Simulation summary

| Crystal | Symmetry | Case | Functional | Remark | Maximum zone-center phonon frequency (no LO-TO splitting) [cm-1] | experiment |
|---|---|---|---|---|---|---|
| InAlO3 | P63/mmc | - | PET-OMAD-S (machine-learned potential) | without LO-TO splitting | 749 | - |
| LiSbSeTe | P3m1 | - | SevenNet-l3i5 (machine-learned potential) | without LO-TO splitting | 224 | - |
| ordered HgSe0.25Te0.75 | P-4m2 | - | Stillinger-Weber (force field) | without LO-TO splitting | 202 | - |
| wurtzite MgO | P63mc | -2.4% uniaxial strain along [1-100] | GGA-PBEsol | without LO-TO splitting | 534 | unstrained MgO (rocksalt, Fm-3m): highest zone-centre phonon = 396 cm⁻¹ (single crystal, 300 K, infrared spectroscopic ellipsometry) |
| SiSn | P63mc | - | MACE-MPA-0 (machine-learned potential) | without LO-TO splitting | 304 | - |
| ordered Ge0.75Si0.25O2 | C2 | biaxially strained by +0.8% in the (010) plane | GGA-PBE | without LO-TO splitting | 1029 | - |
| W3MoO12 | I4mm | - | PET-OMAD-S (machine-learned potential) | without LO-TO splitting | 1027 | - |
| rock-salt barium monoselenide | - | - | MACE-MPA-0 (machine-learned potential) | without LO-TO splitting | 106 | highest zone-centre phonon = 100 cm⁻¹ (infrared reflection TO mode) |